Calculated properties

Within HSE, HfCuSi$_2$ [P4/nmm, tetragonal] (-1.2% biaxial strain in the (001) plane) is found to have a calculated band-gap energy of 0.0 eV.

Within LDA, Li$_2$CdGeSe$_2$Te$_2$ [Fmm2, orthorhombic] is found to have a calculated band-gap energy of 0.4 eV.

Within DSH, AuInTe$_2$ [P1, triclinic] (+1.6% biaxial strain in the (001) plane, other dimensions held) is found to have a calculated band-gap energy of 1.7 eV.

Within HSE, BaLaPd$_2$ [P4/mmm, tetragonal] is found to have a calculated band-gap energy of 0.0 eV.

ordered Nb$_{0.5}$Ta$_{0.5}$W$_2$ [Cmmm, orthorhombic] was studied in LAK, where its calculated band-gap energy equals 0.0 eV.

cassiterite (SnO$_2$) (+1.2% uniaxial strain along [100]) was studied in PBEsol+SOC, where its calculated band-gap energy equals 1.0 eV. Experimentally, unstrained SnO2 (P42/mnm) has a band gap of 3.6 eV (300 K, optical).

MgZnSi$_2$Sb$_3$P [P1, triclinic] (+0.8% uniaxial strain along [001]) was studied in TASK, where its calculated band-gap energy equals 1.4 eV.

Within HISS, V$_6$IrGa [Pm$\bar{3}$, cubic] is found to have a calculated band-gap energy of 0.0 eV.

Mo$_4$W$_5$ [P$\bar{3}$m1, trigonal] was studied in HSE, where its calculated band-gap energy equals 0.0 eV.

Within HSE, Al$_2$O$_3$ [Pnma, orthorhombic] (remark: doubtful: the cells may differ in a second way, such as a distortion that only some of them made, so their differences needn't come from the stated change) is found to have a calculated band-gap energy of 5.3 eV. Experimentally, Al2O3 (α (sapphire), R-3c) has a band gap of 8.8 eV.

Within WC, TaMo$_5$ [P2/m, monoclinic] is found to have a calculated band-gap energy of 0.0 eV.

SnGe$_2$Br$_6$ [C2/m, monoclinic] was studied in HSE, where its calculated band-gap energy equals 2.6 eV.